First-principles data

[PBE] SrTi2SnO6 in R32: density = 5.418 g/cm³, mean distance to the nearest neighbour = 2.099 Å, lattice constant a = 5.575 Å, lattice constant c = 13.60 Å, mean distance from the Sn site to its 3 nearest neighbours = 2.566 Å
[PBE] tetragonal Fe₂B: density = 7.544 g/cm³, mean distance to the nearest neighbour = 2.144 Å, lattice constant a = 5.049 Å, lattice constant c = 4.231 Å, mean distance from the Fe site to its 15 nearest neighbours = 2.488 Å [experiment: density 7.32 g/cm³ (tetragonal), a = 5.109, c = 4.248 Å (CuAl2 type)]
[PBE] HgZnSe₂ in R3m: density = 6.495 g/cm³, mean distance to the nearest neighbour = 2.561 Å, lattice constant a = 4.234 Å, lattice constant c = 41.89 Å, mean distance from the Se site to its 4 nearest neighbours = 2.605 Å
[PBE] NiGe in Pm-3m: density = 8.291 g/cm³, mean distance to the nearest neighbour = 2.575 Å, lattice constant a = 2.974 Å, mean distance from the Ge site to its 8 nearest neighbours = 2.575 Å
[PBEsol] CaTlAlN₂ in Cm: density = 6.904 g/cm³, mean distance to the nearest neighbour = 2.178 Å, lattice constant a = 5.681 Å, lattice constant b = 3.274 Å, lattice constant c = 7.963 Å, β of the conventional cell = 103.5 °
[PBEsol] zinc blende BAs (remark: doubtful): density = 5.250 g/cm³ [experiment: density 5.22 g/cm³ (zincblende, 300 K)]
[PBEsol] Al₄P₂NSb in Pmm2: density = 3.389 g/cm³, mean distance to the nearest neighbour = 2.180 Å, lattice constant a = 3.663 Å, lattice constant b = 7.870 Å, lattice constant c = 5.196 Å, mean distance from the N site to its 4 nearest neighbours = 1.979 Å
[PBEsol] MgHfB₄ in Pmmm: density = 7.095 g/cm³, mean distance to the nearest neighbour = 2.017 Å, lattice constant a = 3.113 Å, lattice constant b = 3.454 Å, lattice constant c = 5.355 Å, mean distance from the Hf site to its 12 nearest neighbours = 2.490 Å
[PBEsol] YZnPO in R-3m: density = 5.213 g/cm³, mean distance to the nearest neighbour = 2.295 Å, lattice constant a = 3.848 Å, lattice constant c = 29.99 Å, mean distance from the Y site to its 4 nearest neighbours = 2.277 Å [experiment: a = 3.883 Å]
[PBEsol] BaNbS₃ in P6₃/mmc: density = 4.848 g/cm³, mean distance to the nearest neighbour = 2.656 Å, lattice constant a = 6.766 Å, lattice constant c = 5.640 Å, mean distance from the Nb site to its 6 nearest neighbours = 2.475 Å
[PBEsol] NaMg₄LaP₄ in P2/m: density = 2.908 g/cm³, mean distance to the nearest neighbour = 2.640 Å, lattice constant a = 6.984 Å, lattice constant b = 4.264 Å, lattice constant c = 7.343 Å, β of the conventional cell = 90.50 °
[PBE] MgCdTe₂ in R3m: density = 4.604 g/cm³, mean distance to the nearest neighbour = 2.832 Å, lattice constant a = 4.646 Å, lattice constant c = 22.69 Å, shortest distance from Cd to another atom = 2.859 Å
[LDA] In₃AlB₂N₆ in P31m: density = 6.116 g/cm³, mean distance to the nearest neighbour = 1.745 Å, lattice constant a = 5.350 Å, lattice constant c = 5.225 Å, mean distance from the B site to its 4 nearest neighbours = 1.695 Å
[PBEsol] beta-NaFeO2-type ZnGeN₂: density = 6.085 g/cm³, mean distance to the nearest neighbour = 1.899 Å, lattice constant a = 5.447 Å, lattice constant b = 6.412 Å, lattice constant c = 5.189 Å, mean distance from the Ge site to its 4 nearest neighbours = 1.865 Å [experiment: a = 5.45 Å (powder, neutron diffraction, on the paper's own axes)]
[PBEsol] BaSrZr₂O₆ in Amm2: density = 5.810 g/cm³, mean distance to the nearest neighbour = 2.205 Å, lattice constant a = 8.307 Å, lattice constant b = 5.876 Å, lattice constant c = 5.895 Å
[PBEsol] CdTe2 in Pa-3: density = 6.762 g/cm³, mean distance to the nearest neighbour = 2.838 Å, lattice constant a = 7.121 Å, mean distance from the Te site to its first shell of neighbours = 2.765 Å